Within LDA, AgK2SbO4 [I-4] is found to have a volume of 17.1 Å³/atom.

RbCsS2 [Pmc2_1] was studied in optB88-vdW, where its volume equals 31.9 Å³/atom.

AgPtMg2 [Fm-3m] was studied in SCAN, where its volume equals 16.1 Å³/atom.

Within PBEsol, TlPbRbBr6 [P312] ((11-20)-plane biaxial strain: -0.75%) is found to have a volume of 39.2 Å³/atom.

Within PBEsol, Al4InP2N3 [R3m] is found to have a volume of 15.0 Å³/atom.

Within HISS, AlLaSe2 [Pmn2_1] is found to have a volume of 24.3 Å³/atom.

PdTeO3 [P21/m] (+0.5% biaxial strain in the (001) plane) was studied in rVV10, where its volume equals 15.7 Å³/atom.

Within r2SCAN, GaIr2ZrY [F222] is found to have a volume of 19.7 Å³/atom.

Within TM, ZnMg2N2 [I4/mmm] is found to have a volume of 11.8 Å³/atom.

Ga2CaAs2O7 [R32] was studied in r2SCAN+rVV10, where its volume equals 15.0 Å³/atom.

Within PBEsol, In2SrBaN2 [Imma] is found to have a volume of 21.7 Å³/atom.

Pb2Au2ScCa [P-3m1] was studied in r2SCAN+rVV10, where its volume equals 23.8 Å³/atom.

Mo4CaBaO8 [Amm2] was studied in r2SCAN, where its volume equals 11.9 Å³/atom.

Within LDA, cupric oxide (CuO) [P4_2/mmc] ([001] axis strained uniaxially by +1.2%) is found to have a volume of 10.3 Å³/atom. Experiment gives unstrained CuO (C2/c) a volume of 10.13 Å³/atom (diffraction).

Within r2SCAN+D3(BJ)-ATM, TaBaNO2 [P4mm] is found to have a volume of 14.1 Å³/atom.

Within PBEsol, Al2GaBN4 [I-4] (under 2 GPa pressure) is found to have a volume of 9.3 Å³/atom.

beryllium oxide (BeO) [P4_2/mnm] ([100] axis strained uniaxially by +4.5%) was studied in r2SCAN+D3(BJ), where its volume equals 7.2 Å³/atom. In experiments on unstrained BeO (P42/mnm), the volume is 6.97 Å³/atom (diffraction).

As3GaN4 [P3m1] was studied in MACE-MPA-0 (machine-learned potential), where its volume equals 15.4 Å³/atom.

Within PBEsol, zincblende cadmium selenide [F-43m] ((111)-plane biaxial strain: -3%) is found to have a volume of 27.2 Å³/atom. When unstrained CdSe (P63mc) is measured, the volume is 28.05 Å³/atom (diffraction).

Hg5Se4Te [R3m] ([0001] axis strained uniaxially by +1.2%) was studied in PBEsol, where its volume equals 30.1 Å³/atom.

Ti3ZrC4 [I4/mmm] was studied in r2SCAN, where its volume equals 10.9 Å³/atom.

Fe2MnGe3 [Cmmm] was studied in HSE03 (remark: doubtful), where its volume equals 16.2 Å³/atom.

Within MACE-MPA-0+D3(BJ) (machine-learned potential), NaBGeO4 [I-4] is found to have a volume of 11.7 Å³/atom.

Within HISS, Y6C3Se2S [C2/m] is found to have a volume of 19.6 Å³/atom.

Within rSCAN, B2PAs [Pmc2_1] is found to have a volume of 12.6 Å³/atom.

ZnNiPtSc [I-4m2] was studied in r2SCAN, where its volume equals 14.6 Å³/atom.

CuPdCa2 [Fm-3m] was studied in PET-OMat-S (machine-learned potential), where its volume equals 22.3 Å³/atom.

Sn6SiO8 [F-43m] (under 10 GPa pressure) was studied in HISS, where its volume equals 15.8 Å³/atom. Experiment gives Sn6SiO8 (P63mc) at ambient pressure a volume of 18.77 Å³/atom (diffraction).

LaK2RbBr6 [R3] was studied in MACE-MPA-0 (machine-learned potential), where its volume equals 43.6 Å³/atom.

Within HSE06, PtIr [R-3m] is found to have a volume of 14.6 Å³/atom.

In2ZnTi3 [P4/mmm] was studied in PBEsol, where its volume equals 17.2 Å³/atom.

Within r2SCAN, WTl6O12 [R-3] is found to have a volume of 13.6 Å³/atom.